DFT results

| compound | symmetry | case | method | remark | result | measured |
|---|---|---|---|---|---|---|
| GaInSeTe | R3m, #160 | -3% biaxial strain in the (0001) plane | r2SCAN+D3(BJ) | - | volume 28.7 Å³/atom | - |
| AlIn3N4 | P3m1, #156 | - | DFT-PBEsol | doubtful: the gap is so narrow that the bands may be inverted | mean electron effective mass 0.04 m_e | - |
| WSeTe | - | two-dimensional crystal | DFT-PBEsol | doubtful | electron affinity 3.87 eV | - |
| HfSrP2 | R-3m, #166 | - | WC | - | density of states within about 0.2 eV of the Fermi level 0.153 states/eV per atom; mean Fermi velocity 5.916 10⁵ m/s | - |
| HfZrN2 | P-6m2 | +0.8% biaxial strain in the (0001) plane | TPSS | - | density of states within about 0.2 eV of the Fermi level 0.247 states/eV per atom | - |
| fluorite-type magnesium fluoride | - | - | DFT-PBE | - | volume 10.3 Å³/atom | MgF2 (P42/mnm): volume = 10.87 Å³/atom (diffraction) |
| NbTaCN | Cm, #8 | +2.4% uniaxial strain along [100], other dimensions held | optB88-vdW | - | density of states within about 0.2 eV of the Fermi level 0.542 states/eV per atom; mean Fermi velocity 3.243 10⁵ m/s; energy relative to the unstrained cell 10.60 meV/atom; uniaxial stress, positive in tension 12.08 GPa | - |
| diamond cubic silicon | Fd-3m, #227 | - | rSCAN | - | bulk modulus 97 GPa | bulk modulus = 98 GPa (diamond) |
| Sn2HfSr3O9 | P4/mmm, #123 | - | DFT-PBEsol | - | calculated band gap 1.59 eV | - |
| β-silicon nitride | P63/m, #176 | - | DFT (r2SCAN) | - | volume 10.4 Å³/atom | volume = 10.39 Å³/atom (150 K, diffraction) |
| Ge8S3Se2Te3 | C2/m, #12 | at 3 GPa | DFT (r2SCAN) | doubtful: the gap is so narrow that the bands may be crossed or inverted | calculated smallest direct gap 0.087 eV | - |
| ZrHfSr2N4 | C2/m, #12 | +4.5% uniaxial strain along [100] | DFT-PBEsol | doubtful: the gap is so narrow that the bands may be crossed or inverted | calculated smallest direct gap 0.419 eV | - |
| CdMg3S3Te | P3m1 | - | GW (G0W0@PBE) | - | calculated band gap 2.22 eV | - |
| AlSb (aluminum antimonide) | F-43m, #216 | - | PET-OMat-S+D3(BJ) (machine-learned potential) | - | Vickers hardness (empirical estimate) 4.259 GPa; longitudinal speed of sound in a polycrystal 4.643 km/s; transverse speed of sound in a polycrystal 2.579 km/s; elastic Debye temperature 278.0 K | Knoop hardness = 4 GPa, longitudinal speed of sound = 4.91 km/s, transverse speed of sound = 2.84 km/s, Debye temperature = 292 K |
| Ni4PtFe3 | R-3m, #166 | - | EAM (force field) | - | shear modulus (Hill average) 57.73 GPa; Young's modulus (Hill average) 155.8 GPa; elastic constant C11 289.6 GPa; elastic constant C12 128.3 GPa; elastic constant C13 99.93 GPa; elastic constant C33 314.9 GPa | - |
| ZnMg3O4 | Pm-3m, #221 | +2.4% uniaxial strain along [111] | RPBE | - | volume 10.3 Å³/atom | - |
| TaFeCa2O6 | P4/mmm, #123 | - | PET-OMat-S (machine-learned potential) | without LO-TO splitting | highest zone-center phonon frequency 779 cm-1 | - |
| Li2F | P-3m1, #164 | +1.6% uniaxial strain along [11-20] | DFT-PBEsol | - | lattice constant a 2.854 Å; lattice constant c 5.019 Å; density 1.526 g/cm³; mean distance to the nearest neighbour 2.004 Å; shortest distance from Li to its first shell of neighbours 2.004 Å; longest distance from Li to its first shell of neighbours 2.033 Å | - |
| Cr4MgO8 | F-43m, #216 | +1% biaxial strain in the (001) plane | PET-OMat-S (machine-learned potential) | - | energy relative to the unstrained cell 0.905 meV/atom; mean in-plane stress, positive in tension 1.307 GPa | - |
| ZrBr4 (zirconium tetrabromide) | P2/c, #13 | - | HSE06@PBE | - | calculated band gap 4.15 eV | - |
| Pt2GeSi | Pmc21, #26 | +2% biaxial strain in the (001) plane, other dimensions held | PW91 | - | density of states within about 0.2 eV of the Fermi level 0.256 states/eV per atom | - |
| Nb4AsP3 | C2, #5 | +4.5% shear strain between [001] and [010] | DFT (LDA) | - | energy relative to the unstrained cell 11.12 meV/atom; shear stress 5.111 GPa | - |
| LiNbO2 | P63/mmc | +0.5% biaxial strain in the (0001) plane | WC | - | energy relative to the unstrained cell 0.826 meV/atom; mean in-plane stress, positive in tension 2.793 GPa | - |
| TiSiO4 (titanium orthosilicate) | Cmmm, #65 | +1% biaxial strain in the (001) plane, other dimensions held | DFT-PBE | without LO-TO splitting | highest zone-center phonon frequency 804 cm-1 | - |